Calculations on BIBO (BiB3O6) with GW (G0W0@PBEsol) yield a computed band gap Eg of 5.82 eV. Measurements on it find a band gap of 4.55 eV (single crystal).
With r2SCAN+SOC, we obtain for a neutral N interstitial in BaPd2Bi3 [R-3m] (24-atom cell, from the pure elements) (remark: doubtful: it includes the strain energy of another functional's geometry) a defect formation energy of 3.44 eV.
With rMS-RPBEl, we obtain for a neutral Al vacancy in LaIrAl [Pnma] (24-atom cell, from the pure elements) (remark: doubtful: it includes the strain energy of another functional's geometry) a defect formation energy of 2.33 eV.
Calculations on SrNiGe3 [I4mm] with r²SCAN yield a DOS within ~0.2 eV of EF of 0.326 states/eV per atom.
Calculations on MgIrZn2 [I4/mmm] with HISS yield a DOS within ~0.4 eV of EF of 0.272 states/eV per atom.
Calculations on Ag substituting for In in SrMg2PtIn [I4mm] (1 in 5) with r²SCAN yield a unit cell dimension a of 4.411 Å, a c of 12.56 Å, an avg. dopant–NN distance (5 neighbors) of 2.880 Å and a relative variation of the volume per atom of -1.222 %.
With HSE06, we obtain for the YTiNbIr2(100) surface [I-4m2] (thickness t = 6.5 Å) a DOS within ~0.2 eV of EF of 0.701 states/eV per atom.
Calculations on Pd2CuIn4 [R-3m] with r²SCAN yield a formation energy from the elements of -0.31 eV/atom.
Calculations on Hf2Ti3Rh [R-3m] with HSE06 yield a DOS within ~0.4 eV of EF of 1.025 states/eV per atom.
Calculations on the O_F defect in NiS6F2 [C2/m] (1-in-8 replacement) with B3LYP yield a computed widest DOS gap near the Fermi level EF of 2.530 eV, a computed energy gap between occupied and unoccupied states of 2.530 eV, a net μ_spin per cell of 1 μ_B and a largest local magnetic moment (spin contribution) of 0.486 μ_B.
With r2SCAN+SOC, we obtain for the As_S defect (site 1 of 6) in NbWMoS6 [P3m1] (1-in-24 replacement) (remark: doubtful: it includes the strain energy of another functional's geometry) a ΔE_sub of 2.28 eV.
With PET-MAD-S 1.6 (machine-learned potential), we obtain for a neutral Hf vacancy in Hf2Ru6C [Fm-3m] (36-atom cell, from the pure elements) a defect formation energy of 5.59 eV.